DFT results

Within PET-OMat-S (machine-learned potential), Co2Fe2PtNi3 [I4mm, #107] is found to have a VRH shear modulus G of 89.48 GPa, a VRH-averaged elastic modulus E of 230.1 GPa, an elastic constant C11 of 238.9 GPa, an elastic constant C12 of 155.8 GPa, an elastic constant C13 of 137.0 GPa and an elastic constant C33 of 275.3 GPa.
Within HSE06+D3, CI4 [I-42m, #121] (uniaxially strained by -1.6% along [110]) is found to have a volume per atom of 40.2 A^3/atom.
PtNi2Ge4 [R-3m] (-1.2% biaxial strain in the (0001) plane) was studied in LDA, where its density of electronic states g(E) within roughly 0.2 eV on either side of the Fermi level equals 0.331 states/eV per atom, its energy relative to the unstrained structure equals 3.965 meV/atom and its average in-plane stress (tensile positive) equals -3.650 GPa.
Within r2SCAN, In5GaAl2N2P6 [Cm] (+2% uniaxial strain along [001]) is found to have a volume per atom of 21.2 A^3/atom.
Within r2SCAN, BaSi2 [P4332] (+2.4% biaxial strain in the (001) plane) is found to have a volume per atom of 26.2 A^3/atom. Experiment gives unstrained BaSi2 (P-3m1) a volume of 25.20 Å³/atom (diffraction).
Mg4RuAg3 [P4/mmm, #123] was studied in PBEsol+DMFT, where its largest paramagnetic-state d-shell local moment at long times equals 0.266 μB, its highest instantaneous on-site magnetic moment of the d electrons equals 1.341 μB and its mass enhancement factor equals 1.228.
Ti4Ru2NiAl9 [P4mm] was studied in HSE06, where its compression modulus equals 142 GPa.
PuPd2Si2 [I4/mmm, #139] was studied in PBEsol, where its cell parameter a equals 4.022 Å, its unit-cell edge length c equals 10.25 Å, its mass per unit volume equals 10.28 g cm⁻³, its mean NN distance equals 2.526 Å, its minimum first-shell distance around Si equals 2.329 Å and its largest Si–ligand distance in the first coordination shell equals 2.449 Å.